Benchmark for Mn(BF4)2 (Pnma)

Volume. Calculations give 11.47 Å³/atom with r2SCAN+U. Experiment gives 11.58 Å³/atom (diffraction).